{"compound": "monoclinic SrSc2Te4", "space_group": "P2/c", "method": "r2SCAN+rVV10", "energy of formation [eV/atom]": -1.6}
{"compound": "monoclinic hafnium zirconate", "space_group": "Pc", "method": "r2SCAN meta-GGA", "energy of formation [eV/atom]": -3.8}
{"compound": "trigonal BaGeTeO6", "space_group": "P312", "method": "r2SCAN meta-GGA", "energy of formation [eV/atom]": -2.0}
{"compound": "tetragonal ScNbRhH2", "space_group": "P4/nmm", "method": "r2SCAN meta-GGA", "energy of formation [eV/atom]": -0.6}
{"compound": "Li2ZnSe2", "space_group": "P2/m", "method": "r2SCAN meta-GGA", "energy of formation [eV/atom]": -1.2}
{"compound": "hexagonal AgS", "space_group": "P-6m2", "method": "r2SCAN meta-GGA", "energy of formation [eV/atom]": -0.1}
{"compound": "orthorhombic bismuth thioiodide", "space_group": "Pnma", "method": "r2SCAN+rVV10", "energy of formation [eV/atom]": -0.5, "experimental value": "formation enthalpy = -121.2 kJ/mol (powder, 298 K, EMF with an ionic-liquid electrolyte)"}
{"compound": "AgAuCl4", "space_group": "C2/c", "method": "optB86b-vdW", "energy of formation [eV/atom]": -0.5}
{"compound": "HfTa2Os2", "space_group": "I4/mmm", "method": "r2SCAN meta-GGA", "energy of formation [eV/atom]": -0.5}
{"compound": "triclinic As8O11", "space_group": "P1", "method": "HSE06 hybrid DFT", "energy of formation [eV/atom]": -1.1}
{"compound": "rhombohedral Lu2GeTe", "space_group": "R-3m", "method": "r2SCAN+rVV10", "energy of formation [eV/atom]": -1.3}
{"compound": "trigonal HfTaB2P", "space_group": "P3m1", "method": "r2SCAN meta-GGA", "energy of formation [eV/atom]": -1.0}